G₀W₀@HSE06 (with r²SCAN's spin-orbit coupling added) predicts that PbAs₂O₆ in P-31m (start: HSE06) has a least direct gap by G0W0 from HSE06 with spin-orbit coupling of 5.32 eV and an excess of the least direct gap over the band gap by G0W0 from HSE06 with spin-orbit coupling of 0.43 eV.
HSE06 gives HgAlSiAs₃ in C222 a theoretical least direct gap of 0.75 eV and a theoretical band gap with spin-orbit coupling of 0.66 eV.
r²SCAN predicts that Fe4CoGa2 in R-3m has a formation energy of -0.10 eV/atom.
r²SCAN gives AcNiRu in Imma a volume of 18.9 Å³/atom.
HSE06 predicts that Ga3O(NO2)3(NO3)4 in R3 has a theoretical least direct gap of 4.01 eV.
r²SCAN predicts that ZnAl2SiN4 in Cmc21 has a formation energy of -1.27 eV/atom.
r²SCAN predicts that Ni₁₅OsIr₂Zn₂ in R-3m has a largest atomic moment of 0.80 μB, a magnetisation of 0.61 T, a size of the spin polarisation at Fermi level of 52 % and a lead of parallel spins over the best other order of 29 meV per magnetic atom.
r²SCAN gives Pt₃Cd₇ in Imm2 a shear modulus of 29 GPa and a Young's modulus of 79 GPa.
r²SCAN gives C54 NbSi2 in Fddd a volume of 14.7 Å³/atom. In the lab, NbSi2 (P6222) shows a volume of 14.60 Å³/atom (diffraction).
r²SCAN predicts that Li₄MgPd₄Ga in Cmmm has a formation energy of -0.51 eV/atom.
r²SCAN predicts that TiCoGa₄Si in P4/mmm has a bulk modulus of 124 GPa.
RPBE predicts that the (11-1) surface of Ca2Rh2In in C2/c has an adsorption energy of whole N2 in RPBE of -0.73 eV.
r²SCAN gives Pt₇Zn in Fm-3m a net magnetic moment of 0.00 μB/atom.
r²SCAN predicts that a (12-30) slab of AgPb₃SiSe₄Br₃ in P6₃ (remark: perhaps lowered by a distortion) has a surface energy of 0.25 J/m2.
r²SCAN+rVV10 predicts that GdAs₂₃Te₁₂Se₂₄ in Cm has a bulk modulus of 28 GPa.
HSEsol gives Na₂Si₂₅C₂₄H₁₅I in P1 a theoretical band gap of 3.60 eV.